First-principles data

When SnSbSe3 (space group R-3) is calculated with optB88-vdW (remark: without LO-TO splitting), the ω_max(Γ) is 220 cm^-1.
When CuNiTi (space group I4mm) is calculated with DFT (PBEsol) (remark: without LO-TO splitting), the ω_max(Γ) is 286 cm^-1.
We ran DFT-LDA on ZnNiHfMg (space group F-43m) (remark: without LO-TO splitting) and found that its ω_max(Γ) is 291 cm^-1.
When Rh2Ga2Ge (space group P-3m1) is calculated with r2SCAN meta-GGA (remark: without LO-TO splitting), the ω_max(Γ) is 232 cm^-1.
When Si0.5Ge0.5 (diamond-type random alloy, Fd-3m) is measured, the highest zone-centre phonon is 490 cm⁻¹ (film, 300 K, Raman scattering). When zinc-blende SiGe (space group F-43m) (uniaxial strain ε = +0.75% along [110]) is calculated with HSE06 hybrid DFT (remark: without LO-TO splitting), the ω_max(Γ) is 422 cm^-1.
In experiments on ZnS (F-43m), the highest zone-centre phonon is 277 cm⁻¹ (Raman scattering at room temperature). We ran DFT (PBEsol) on ZnS (space group R3m) (remark: without LO-TO splitting) and found that its ω_max(Γ) is 337 cm^-1.
We ran DFT (PBEsol) on GePb2Te3 (space group P-3m1) (remark: without LO-TO splitting) and found that its ω_max(Γ) is 141 cm^-1.
We ran DFT-LDA on TaAu3Se4 (space group P-43m) (remark: without LO-TO splitting) and found that its ω_max(Γ) is 237 cm^-1.
We ran HSE06 hybrid DFT on HfCdO3 (space group R-3) (+2.4% biaxial strain parallel to (10-10)) (remark: without LO-TO splitting) and found that its ω_max(Γ) is 645 cm^-1.
We ran MACE-MPA-0 (machine-learned potential) on SnAg2GeAs2 (space group P1) (remark: without LO-TO splitting) and found that its ω_max(Γ) is 193 cm^-1.
We ran HSE12s on HfZn5 (space group Cmmm) (remark: without LO-TO splitting) and found that its ω_max(Γ) is 193 cm^-1.
We ran PET-OMAD-S (machine-learned potential) on GaAl4As3Bi2 (space group R3m) (remark: without LO-TO splitting) and found that its ω_max(Γ) is 344 cm^-1.
We ran r2SCAN meta-GGA on Zr3Co2In3 (space group P-62m) (remark: without LO-TO splitting) and found that its ω_max(Γ) is 214 cm^-1.
When Ag2Ti (space group Cmmm) is calculated with DFT (PBEsol) (remark: without LO-TO splitting), the ω_max(Γ) is 228 cm^-1.
We ran DFT (PBEsol) on A15 SnV3 (-1.5% strain along the [110] axis, no transverse cell relaxation) (remark: without LO-TO splitting) and found that its ω_max(Γ) is 276 cm^-1.
When InAg6 (space group C2/m) is calculated with DFT (PBEsol) (remark: without LO-TO splitting), the ω_max(Γ) is 157 cm^-1.